Computed values

With DFT-PBEsol, we obtain for Sn5Si2C [P3m1] a V/N of 26 Å^3/atom.
With DFT-PBEsol, we obtain for hexagonal Si3Sb4 [P6_3/m] a V/N of 31 Å^3/atom.
With DFT-r2SCAN, we obtain for orthorhombic PdMg2O4 [Cmmm] a V/N of 11 Å^3/atom.
With DFT-r2SCAN, we obtain for HgSb2F8 [C2/m] a V/N of 16 Å^3/atom.
Calculations on rhombohedral Ge7Si9 [R3m] with DFT-PBEsol yield a V/N of 21 Å^3/atom.
With DFT-PBEsol, we obtain for rhombohedral AgLi4I5 [R3m] a V/N of 32 Å^3/atom.
Calculations on Sc2HfTe4 [Cmmm] (-1% biaxial strain in the (001) plane) with DFT-r2SCAN yield a V/N of 28 Å^3/atom.
With DFT-HSE06, we obtain for cubic AlTl2KF6 [Fm-3m] a V/N of 17 Å^3/atom.
Experimentally, CuS (P63/mmc) has a volume of 16.82 Å³/atom (55 K, diffraction). With DFT-r2SCAN, we obtain for CuS [P63mc] a V/N of 17 Å^3/atom.
Calculations on CsLi2RhCl6 [R-3] (at 6 GPa) with DFT-r2SCAN yield a V/N of 22 Å^3/atom.
With DFT-r2SCAN, we obtain for cubic Hg3BeTe4 [P-43m] a V/N of 32 Å^3/atom.
With PET-OMat-S (machine-learned potential), we obtain for monoclinic MgSr5S6 [C2/m] (+1.2% uniaxial strain along [010]) a V/N of 26 Å^3/atom.